At the HSE06+D3 level, spinel CdCr2S4 (remark: D3 may have made this false) shows a theoretical direct band gap of 2.02 eV. At the PBEsol, at 300 K with vibrations, on the crystal relaxed again in that level, C16 Zr2Ni (I4/mcm, tetragonal) shows a V/N of 17.9 A^3/atom. Experimentally, it has a volume of 18.47 Å³/atom (diffraction). At the r²SCAN+D3 level, SmAlO3 perovskite shows a static k value of 18.9. Experimentally, SmAlO3 (Pnma) has a static permittivity of 19. At the HSEsol level, orthorhombic Ag8GeS6 shows a theoretical bandgap of 1.47 eV. As measured, Ag8GeS6 (Pna21) has a band gap of 1.39 eV (single crystal, photocurrent quantum yield spectra). At the DFT-PBE level, GdNi (Cmcm) shows a length of lattice vector a of 3.774 angstrom, a cell length b of 10.392 angstrom and a cell parameter along the c axis of 4.220 angstrom. When it is measured, a = 3.764, b = 10.329, c = 4.242 Å (diffraction, on the paper's own axes). According to AM05, FeAl2O4 spinel has a V/N of 9.6 A^3/atom. Experiment gives it a volume of 9.69 Å³/atom (diffraction). According to PBE+D3, cryolite-type K3YF6 (P2_1/c, monoclinic) has a length of lattice vector a of 6.330 angstrom, a cell length b of 6.590 angstrom, a cell parameter along the c axis of 10.940 angstrom and an angle between the a and c axes of 124.39 °. As measured, K3YF6 (P21/c) has a = 6.338, b = 6.543 Å (single crystal, single-crystal X-ray diffraction, on the paper's own axes). According to r²SCAN+D3, 211 MAX phase Nb2AlC has an E_f of -0.59 eV/atom.